First-principles data

- zirconium orthosilicate (ZrSiO₄) (I4₁/amd), magnesium dopant on a silicon site, 1 in 6: HSE06 computed widest gap near the Fermi level 5.074 eV, computed gap between filled and empty levels 0.376 eV, net spin moment of the cell 2 μB, largest spin moment on one atom 0.359 μB; vs experiment: undoped ZrSiO4 (I41/amd): band gap = 7.1 eV (estimate from synchrotron-excited luminescence spectra)
- Ga₃AlP₄ (I2₁2₁2₁), nitrogen dopant on a phosphorus site (next to 1 Al and 3 Ga), 1 in 16: LDA computed widest gap near the Fermi level 0.811 eV, computed gap between filled and empty levels 0.811 eV
- HfSn₃O₈ (Cm), neutral tin vacancy (site 3 of 3), 36-atom cell: HSE06 computed widest gap near the Fermi level 1.869 eV, computed gap between filled and empty levels 1.869 eV, net spin moment of the cell 4 μB, largest spin moment on one atom 0.894 μB
- Ba₄SrAu₂O₈ (I4/mmm), neutral strontium self-interstitial, 30-atom cell: HSE06 computed widest gap near the Fermi level 1.047 eV, computed gap between filled and empty levels 0.939 eV, net spin moment of the cell 2 μB, largest spin moment on one atom 0.473 μB
- LiNbO3-type zinc metagermanate (R3c), tellurium dopant on a zinc site, 1 in 8: LAK computed widest gap near the Fermi level 1.587 eV, computed gap between filled and empty levels 1.587 eV
- AsS₂ (P2₁), aluminum dopant on a sulfur site (site 4 of 8), 1 in 16: rVV10 computed widest gap near the Fermi level 0.434 eV, computed gap between filled and empty levels 0.000 eV
- K2ZnTe2 (C2/c), neutral Te vacancy, 30-atom cell: DD-r2SCANH computed widest gap near the Fermi level 2.755 eV, computed gap between filled and empty levels 2.755 eV; vs experiment: undoped K2ZnTe2 (Ibam): band gap = 3.0 eV (powder, optical)
- Ga₂Al₂BAs₅ (Cm), neutral boron self-interstitial, 30-atom cell: LDA computed widest gap near the Fermi level 0.587 eV, computed gap between filled and empty levels 0.000 eV
- hexagonal YH₃O₃ (P6₃/m), barium dopant on an yttrium site, 1 in 4: HSE06 (remark: doubtful: the moment doesn't fit the electron count, so bands are partly filled on this k-mesh) computed widest gap near the Fermi level 4.945 eV, computed gap between filled and empty levels 0.000 eV, net spin moment of the cell 0.750 μB, largest spin moment on one atom 0.045 μB
- In₅AlP₅As (Pm), neutral aluminum-on-indium antisite (site 5 of 5), 24-atom cell: HSE06 computed widest gap near the Fermi level 1.514 eV, computed gap between filled and empty levels 1.514 eV
- SrSnP₂O₈ (P3̄), neutral oxygen vacancy (2-fold site), 36-atom cell: optB86b-vdW computed widest gap near the Fermi level 3.857 eV, computed gap between filled and empty levels 3.857 eV; vs experiment: undoped SrSnP2O8 (phase not stated): optical gap = 3.76 eV (UV absorption edge, UV-Vis absorption)
- InAlPAs (Pmm2): B1WC computed widest gap near the Fermi level 1.843 eV, computed gap between filled and empty levels 1.843 eV
- MgGa₂HfO₆ (R3), lithium dopant on a magnesium site, 1 in 4: HSE06 computed widest gap near the Fermi level 4.891 eV, computed gap between filled and empty levels 0.000 eV, net spin moment of the cell 1 μB, largest spin moment on one atom 0.164 μB
- rhombohedral perovskite BiAlO₃, indium dopant on an aluminum site, 1 in 8: OFR2 computed widest gap near the Fermi level 2.829 eV, computed gap between filled and empty levels 2.829 eV
- NaBaGaF₆ (P312), neutral interstitial hydrogen, 27-atom cell: HLE17 computed widest gap near the Fermi level 6.418 eV, computed gap between filled and empty levels 6.418 eV
- MnNiSe₂O₈ (P3̄m1), neutral selenium vacancy, 36-atom cell: DD-RSH-CAM (remark: not the ground state; doubtful) computed widest gap near the Fermi level 3.395 eV, computed gap between filled and empty levels 3.395 eV, net spin moment of the cell 15 μB
- CsHF (C2/m): M06-SX computed widest gap near the Fermi level 7.458 eV, computed gap between filled and empty levels 7.458 eV
- In₅Al₂As₆Sb (Cm): PBE0 computed widest gap near the Fermi level 1.166 eV, computed gap between filled and empty levels 1.166 eV
- aluminium vanadate (AlVO₄) (F4̄3m), cadmium dopant on an aluminum site, 1 in 8: HISS computed widest gap near the Fermi level 4.282 eV, net spin moment of the cell 1 μB, largest spin moment on one atom 0.432 μB
- Rb4AuBr3 (Cmmm), neutral Rb vacancy (next to 1 Au and 5 Br), 32-atom cell: PBEsol computed widest gap near the Fermi level 3.358 eV, computed gap between filled and empty levels 0.000 eV
- NaBH₃ (P1̄), neutral boron self-interstitial, 60-atom cell: HSE06 computed widest gap near the Fermi level 2.543 eV, computed gap between filled and empty levels 2.241 eV, net spin moment of the cell 1 μB, largest spin moment on one atom 0.073 μB
- wurtz-stannite copper zinc silicon sulfide, gallium dopant on a copper site, 1 in 8: HSE06 computed widest gap near the Fermi level 2.124 eV, computed gap between filled and empty levels 2.124 eV; vs experiment: undoped Cu2ZnSiS4 (orthorhombic, wurtzite-derived, Pmn21): band gap = 2.94 eV
- beta-MgMoO4 (C2/m), Te substituting for Mo (site 1 of 2), 1 in 4: DSH computed widest gap near the Fermi level 6.710 eV, computed gap between filled and empty levels 6.710 eV; vs experiment: MgMoO4 (C2/m): optical gap = 4.97 eV (the energy at which the edge's Urbach tails converge, from 100 to 500 K, by optical absorption, on a single crystal)
- Ag₄Te₁₁SI₄ (P1), middle pair: HSE06 computed widest gap near the Fermi level 1.831 eV, computed gap between filled and empty levels 1.831 eV, interaction energy of the pair (negative for attraction) -0.025 eV
- Al₂NP (Pmn2₁), neutral interstitial hydrogen, 32-atom cell: DSH (remark: doubtful) computed widest gap near the Fermi level 0.594 eV, net spin moment of the cell 0.500 μB, largest spin moment on one atom 0.111 μB
- In4Se3S, sheet: PBEsol computed widest gap near the Fermi level 1.688 eV, computed gap between filled and empty levels 1.688 eV
- Zn2SeTe (Cm), neutral Te vacancy (site 1 of 3), 36-atom cell: HSE06 computed widest gap near the Fermi level 1.882 eV, computed gap between filled and empty levels 1.882 eV; vs experiment: undoped ZnSe0.5Te0.5 (alloy, F-43m): band gap = 2.3 eV
- Cd₃ZnO₄ (Pmn2₁): HSE06 computed widest gap near the Fermi level 1.319 eV, computed gap between filled and empty levels 1.319 eV; vs experiment: Cd3ZnO4 (alloy, Fm-3m): optical gap = 2.8 eV
- La2W2O9 (P-1): HSE06 computed widest gap near the Fermi level 4.475 eV, computed gap between filled and empty levels 4.475 eV
- AlB₄P₃As₂ (R3m): RS-DDH computed widest gap near the Fermi level 0.935 eV, computed gap between filled and empty levels 0.935 eV
- GaAl₅As₅Sb (Pm): LAK computed widest gap near the Fermi level 1.465 eV, computed gap between filled and empty levels 1.465 eV
- In₃AlSb₄ (Cm): TASK computed widest gap near the Fermi level 0.846 eV, computed gap between filled and empty levels 0.846 eV